Calculated properties

| compound | space group | system | experiment | functional | calculated band gap [eV] |
|---|---|---|---|---|---|
| Si2GeSn | P3m1 | (11-20) surface, 8.1 Å film, hydrogen-capped | - | PBEsol | 1.3 |
| monoclinic CuZr2 (110) | #12 | film thickness 9.0 Å | bulk CuZr2 (I4/mmm): band gap = 0 eV (a metal, no gap) | PBEsol | 0.0 |
| SnGeSeTe | Cm | (010) surface, 10.4 Å film | - | HSE06 | 0.8 |
| 2H-tantalum(IV) sulfide | - | nanosheet, N = 4 layers | - | rev-vdW-DF2 | 0.0 |
| antiperovskite Mn3GaC | - | - | - | PBE | 0.0 |
| rhombohedral ordered GaTe0.5Se0.5 | #160 | nanosheet, N = 2 layers | GaTe0.5Se0.5 (alloy, monoclinic, C2/m): band gap = 1.8 eV (nanostructure, photoluminescence) | HSE06@PBE | 1.6 |
| B1 calcium monotelluride | - | - | optical gap = 4.1 eV | LDA | 1.4 |
| orthorhombic NiGe | Pnma | (010) surface, 5.1 Å film | - | PW91 | 0.0 |